Calculated properties

According to DD-r²SCANH, GeAs<sub>2</sub>O<sub>7</sub> (P6<sub>3</sub>/m) has a calculated minimum direct band gap of 6.587 eV.
At the PBE0 level, Zn<sub>2</sub>Sb<sub>2</sub>O<sub>7</sub> (C2/m) shows a calculated minimum direct band gap of 4.307 eV.
At the HSE03 level, C<sub>6</sub>N<sub>4</sub> (P2<sub>1</sub>/c) (under 6 GPa) shows a calculated minimum direct band gap of 2.393 eV.
According to r²SCAN, SrMg2Te3 (P-3m1) has a calculated minimum direct band gap of 2.211 eV.
According to HSE, KLa<sub>2</sub>NbO<sub>6</sub> (R3) has a calculated minimum direct band gap of 5.412 eV and a median ħω of optical transitions of 9.759 eV.
At the HSE level, fergusonite LaNbO4 (C2/c) (+2.25% shear strain between [100] and [010]) shows a calculated minimum direct band gap of 5.523 eV, a harmonic average of the effective mass of holes over crystal directions of 1.716 m₀, a strain energy of 0.603 meV atom⁻¹ and a σ<sub>shear</sub> of 0.598 GPa. When LaNbO4 (C2/c) is measured, the optical gap is 4.35 eV (from a fit that allows for excitons, at an unstated temperature, by diffuse reflectance, on a powder).
According to DD-r²SCANH, CaTiN<sub>2</sub> (P3m1) has a calculated minimum direct band gap of 3.120 eV.
According to GGA-PBEsol, Sr2Sc2O5 (P4/mmm) has a calculated minimum direct band gap of 2.045 eV.
At the r²SCAN level, InGaP<sub>2</sub> (P3m1) (-1.5% isotropic strain within the (0001) plane) shows a calculated minimum direct band gap of 1.200 eV. In the lab, unstrained Ga0.5In0.5P (alloy, F-43m) shows a band gap of 1.92 eV (298 K, totally disordered alloy, near 1:1 Ga:In).
At the HSE06+D3 level, As<sub>4</sub>Te<sub>3</sub>S<sub>3</sub> (Cm) (+2.4% (001) biaxial strain, out-of-plane dimension fixed) shows a calculated minimum direct band gap of 1.304 eV, a harmonic average of the effective mass of holes over crystal directions of 0.868 m₀, a strain energy of 6.116 meV atom⁻¹ and a mean biaxial stress (tension positive) of 1.498 GPa.
According to r²SCAN, Pb<sub>2</sub>Sn<sub>2</sub>MgCdS<sub>6</sub> (C2) (in the Pb<sub>2</sub>Sn<sub>2</sub>MgCdSe<sub>6</sub> lattice) (remark: doubtful: a control may not isolate what it is meant to, or may not be quite as described) has a calculated minimum direct band gap of 1.237 eV.
According to M06-SX, CdSe (R-3m) has a calculated minimum direct band gap of 1.398 eV and a harmonic average of the effective mass of holes over crystal directions of 0.349 m₀. Experiment gives CdSe (P63mc) a hole mass of 0.6 m_e. Experiment gives CdSe (wurtzite, P63mc) a band gap of 1.75 eV (298 K).
According to PBE0, La<sub>4</sub>NiO<sub>8</sub> (Cmmm) has a calculated minimum direct band gap of 2.825 eV.
At the DD-r²SCANH level, dolomite (CaMgC<sub>2</sub>O<sub>6</sub>) (+0.8% uniaxial deformation along [11-20]) shows a calculated minimum direct band gap of 10.29 eV.
According to DD-RSH-CAM, TiO<sub>2</sub> (Fd-3m) has a calculated minimum direct band gap of 7.563 eV. As measured, TiO2 (anatase, I41/amd) has a smallest direct gap of 3.5 eV.
According to rSCAN, Ba<sub>3</sub>WO<sub>6</sub> (Fm-3m) has a calculated minimum direct band gap of 2.921 eV.
At the HSE06+D3 level, ZnGa<sub>2</sub>S<sub>4</sub> (P-3m1) (in the ZnIn<sub>2</sub>S<sub>4</sub> lattice) shows a calculated minimum direct band gap of 1.111 eV and a harmonic average of the effective mass of holes over crystal directions of 0.548 m₀.
According to GW (G₀W₀@r²SCAN), Cd<sub>4</sub>ZnSTe<sub>4</sub> (R3m) has a calculated minimum direct band gap of 1.240 eV.
According to HSE06+D3(BJ), C<sub>28</sub>H<sub>14</sub>Br<sub>2</sub>N<sub>4</sub> (P-1) has a calculated minimum direct band gap of 0.320 eV.
At the rev-vdW-DF2 level, Zr<sub>3</sub>HfO<sub>8</sub> (Pmm2) ([100], [010] shear strain component = +4.5%) shows a calculated minimum direct band gap of 3.975 eV.
According to LAK, Ca<sub>2</sub>ScO<sub>3</sub>F (P4/nmm) has a calculated minimum direct band gap of 4.427 eV.
At the r²SCAN0 level, Ga<sub>4</sub>AlB<sub>3</sub>P<sub>8</sub> (Pmm2) shows a calculated minimum direct band gap of 2.013 eV.
At the HSE06+D3(BJ) level, Se3Te2 (Cc) (+3.6% biaxial strain in the (001) plane, other dimensions held) shows a calculated minimum direct band gap of 1.778 eV. As measured, Te0.4Se0.6 (alloy, P3121) has a band gap of 1.25 eV (film, transmittance and reflectance).
According to GGA-PBEsol, Ba2MgBi2 (Cmc21) has a calculated minimum direct band gap of 0.490 eV.
At the HSE level, Ga<sub>5</sub>Al<sub>3</sub>As<sub>8</sub> (R3m) (38% unlike-species pairs, R3m ordering) (remark: doubtful: the cell may not be fully relaxed) shows a calculated minimum direct band gap of 1.622 eV.
At the B3LYP level, In4BP5 (I-4m2) shows a calculated minimum direct band gap of 1.394 eV.
At the HSE06@PBE level, SnGeSe<sub>2</sub> (Pm) (+0.75% uniaxial deformation along [010]) shows a calculated minimum direct band gap of 1.370 eV.
According to B3LYP, C<sub>2</sub>H<sub>7</sub>N<sub>3</sub>O<sub>2</sub> (P-1) (+2.4% isotropic strain within the (010) plane) has a calculated minimum direct band gap of 5.614 eV.
According to SCAN+rVV10, B<sub>5</sub>PAs<sub>2</sub>Sb<sub>2</sub> (I-4m2) has a calculated minimum direct band gap of 0.743 eV.
At the evGW0@PBEsol level, Cs2BaSrTe2F2 (P4mm) (at 3 GPa) shows a calculated minimum direct band gap of 2.484 eV.
According to DFT-LDA, ZnSiP2 (Pna21) (+1.5% uniaxial strain along [100], other dimensions held) has a calculated minimum direct band gap of 1.540 eV. Experiment gives unstrained ZnSiP2 (I-42d) a smallest direct gap of 2.96 eV (300 K, electroreflectance).
According to HSEsol, He (Im-3m) has a calculated minimum direct band gap of 21.08 eV.